Computed values

With PBE, we obtain for ordered SnGe0.5Si1.5N4 in Pm (uniaxial strain ε = +1.2% along [001]) (remark: doubtful) a directionally averaged hole effective mass (harmonic mean) of 2.468 m_e.
Calculations on SnSi2O6 in C222 with mBJ yield a calculated bandgap of 5.46 eV.
Calculations on an atomically thin sheet of AsSbSTe2 (-2% in-plane biaxial strain) with PBE+SOC yield a VBM depth below vacuum of 4.68 eV.
In experiments on Te (P3121) at ambient pressure, the volume is 33.94 Å³/atom (diffraction). With PBEsol, we obtain for Te (tellurium) in Pbam (under 4 GPa pressure) an atomic volume of 29.3 Å³ per atom.
With rigid-ion Morse (force field), we obtain for TiSi3O8 in I-42d (I212121-ordered) a ΔE vs. P-4m2 order of -9.722 meV/atom.
Calculations on ordered BaHf0.5Zr0.5O3 in Fm-3m (under 3 GPa pressure) with LAK (remark: doubtful) yield a directionally averaged hole effective mass (harmonic mean) of 1.292 m_e.
With PBEsol, we obtain for Sc3TaO7 in C2221 a directionally averaged hole effective mass (harmonic mean) of 1.875 m_e.
When unstrained ZnS (4H, P63mc) is measured, the band gap is 3.85 eV. Calculations on 4H-ZnS in P63mc (-2.25% biaxial strain in the (0001) plane, other dimensions held) with PBE+D3(BJ) yield a calculated lowest direct band-gap energy E_dir of 2.579 eV.
Calculations on VCo2Si6 in P-3m1 with PBE yield an average DOS within approximately ±0.2 eV of the Fermi level of 0.380 states/eV per atom.
Calculations on Fe2CoCu in P2/m with PBEsol yield a calculated bandgap of 0.00 eV.
With PBEsol, we obtain for CdSiCS in P3m1 (uniaxial strain ε = -0.5% along [0001]) a calculated bandgap of 0.63 eV.
Calculations on IrCuF8 in Imm2 with PBEsol yield a largest single-site spin moment (m_max) of 1.231 μB.
With rigid-ion Morse (force field), we obtain for TiO2 in P3221 a lowest Γ-point phonon frequency excluding acoustic modes (imaginary reported as negative) of 25.83 cm^-1.
With PBEsol, we obtain for AgTlS in Pnma a calculated lowest direct band-gap energy E_dir of 0.286 eV.
With PBEsol, we obtain for Zr3ScN in Cmcm (remark: doubtful: it includes the strain energy of another functional's geometry) a formation enthalpy of -0.81 eV atom⁻¹.
With PBE, we obtain for CuAl3 in R-3m an atomic volume of 15.2 Å³ per atom.
Calculations on HfVO4 in P-421m (+2% biaxial strain in the (001) plane, other dimensions held) with PBEsol yield a net magnetic moment μ of 0.17 Bohr magnetons per atom.
With PBE, we obtain for Ge3ZrO8 in P-4m2 an electron band mass of 0.23 m_e.
With PBEsol, we obtain for Zn6PAs3 in R-3m a formation enthalpy of 0.05 eV atom⁻¹.
With GLLB-SC, we obtain for Mg2CdCaSe4 in Cm (+1% (001) biaxial strain) (remark: doubtful) a directionally averaged hole effective mass (harmonic mean) of 0.804 m_e.
Calculations on Hg2CrGe2 in Imm2 with r2SCAN yield an average DOS within approximately ±0.2 eV of the Fermi level of 0.291 states/eV per atom, a spin polarization ratio near the Fermi energy of 25.48 % and a largest single-site spin moment (m_max) of 3.988 μB.
With rev-vdW-DF2, we obtain for ordered GeS0.5Se0.5 in P21/m (uniaxial strain ε = -1.5% along [010]) (remark: doubtful) a directionally averaged hole effective mass (harmonic mean) of 0.490 m_e.
Calculations on ordered In0.25Ga0.25Al0.5As0.5Sb0.5 in Pm with PBE yield a formation enthalpy of -0.23 eV atom⁻¹.
Calculations on ordered Ge0.875Sn0.125 in P3m1 with SevenNet-0 (machine-learned potential) yield an atomic volume of 25.3 Å³ per atom.